First-principles data

According to DFT-HSE06, Cs₄Fe₂Mo₂O₁₁ (P2₁/m) has a computed least direct gap of 4.25 eV.

At the r2SCAN+rVV10 level, KMn₂AsTe (I4mm) shows a largest atomic moment of 4.02 μB, a magnetisation of 0.00 T and a lead of parallel spins over the best other order of -402 meV per magnetic atom.

According to r2SCAN+rVV10, Bi2IrTe5 (P-1) has a formation energy of -0.23 eV per atom.

According to DFT-r2SCAN, CuHfF₂ (P1) has a formation energy of -2.51 eV per atom.

At the DFT-r2SCAN level, Fr2PtSb2 (Cmcm) shows a shear modulus of 6 GPa and a Young's modulus of 16 GPa.

At the DFT-HSE06 level, CaIrO₄ (P2/c) shows a largest atomic moment of 0.99 μB, a magnetisation of 0.00 T and a lead of parallel spins over the best other order of -125 meV per magnetic atom.

According to DFT-r2SCAN, Mn4Si3 (R-3) (no spin) has a computed band gap of 0.00 eV.

At the DFT-r2SCAN level, Ra2SiO4 (P213) (remark: the crystal is unstable) shows an energy to give off solid SiO2 of 0.85 eV per formula unit of SiO₂.

According to r2SCAN+rVV10, Cu₂CSe₃ (P1) has a volume of 19.3 Å³ per atom.

At the DFT-r2SCAN level, TiMo₂N₄ (Pnnm) shows a volume of 10.5 Å³ per atom.

At the DFT-r2SCAN level, BiInO₃ (Pnma) (no spin) shows a volume of 14.5 Å³ per atom. In the lab, BiInO3 (Pna21) shows a volume of 13.99 Å³/atom (diffraction).

At the HSE06+D3 level, HgWI₆ (P1̄) shows a computed band gap of 0.57 eV.

According to DFT-r2SCAN, Ti₅Cr₂C₇ (P1̄) has a density of 5.22 g/cm³, an energy above competing phases of 51 meV/atom, a cohesive energy of 6.63 eV/atom and a states at Fermi level of 0.29 per eV per atom.

According to r2SCAN+rVV10, BiPtTiO₆ (P2₁2₁2₁) has a computed least direct gap of 0.12 eV.

At the r2SCAN+rVV10 level, GdBrF (P6₃mc) shows a shear modulus of 25 GPa and a Young's modulus of 64 GPa.

According to DFT-r2SCAN, V4CrRh (Cmmm) (remark: the magnetic order is undecided) has a magnetic moment of 0.00 μB per atom.

According to r2SCAN+rVV10, 1T-TiSe₂ has a bulk modulus of 37 GPa.

According to r2SCAN+U, a (011)-oriented surface of NiTeO₄ (P2₁/c) has a surface energy of 1.07 J/m².

At the DFT-r2SCAN level, MgSc₃GeN₅ (P1̄) shows a volume of 11.1 Å³ per atom.

At the r2SCAN+rVV10 level, Au₂RuSe₃ (P2₁) shows a formation energy of -0.03 eV per atom.

According to DFT-r2SCAN, Ba₂Cu₂Se₃ (P1̄) has a volume of 30.7 Å³ per atom.

According to DFT-r2SCAN, Os₂Si (Pnma) has a magnetic moment of 0.00 μB per atom.

At the DFT-r2SCAN level, Mn₄Ir₃Al (I4̄m2) shows a shear modulus of 92 GPa and a Young's modulus of 235 GPa.

According to DFT-r2SCAN, Mo₂FeCoIrPt₃ (P4mm) (remark: the magnetic order is undecided) has a magnetic moment of 0.00 μB per atom.

According to r2SCAN+DMFT at 600 K with a fixed double counting, TiMn (Pm-3m) (double counting: fixed, bands: r2scan, kelvin: 600) has a magnetic ions' share of the states at the poorer edge of the gap by DMFT, taken as 0 if there is no gap or a wide band sets it of 0.00 %.

At the r2SCAN+rVV10 level, Mn₂InTiTe₅ (P2₁/m) shows a density of 6.30 g/cm³, an energy above competing phases of 57 meV/atom, a cohesive energy of 3.57 eV/atom and a states at Fermi level of 0.28 per eV per atom.

At the r2SCAN+rVV10 level, Ge₂MoS₇ (Pc) shows a volume of 22.6 Å³ per atom.

According to DFT-r2SCAN, TiTcO₄ (P4̄2₁m) has a volume of 10.8 Å³ per atom.

According to DFT-r2SCAN, TiNb2O4 (P-1) has a volume of 12.1 Å³ per atom.

At the r2SCAN+rVV10 level, LiAt (P6₃/mmc) shows a formation energy of -1.15 eV per atom.

According to r2SCAN+U, Cu₈Os₄Ta₃NbO₂₄ (R3̄) has a computed band gap of 0.00 eV.

According to DFT-PBEsol, Co₅Cu₃Be₈ (Pm3̄m) has a density of 6.63 g/cm³, an energy above competing phases of 16 meV/atom and a states at Fermi level of 0.29 per eV per atom.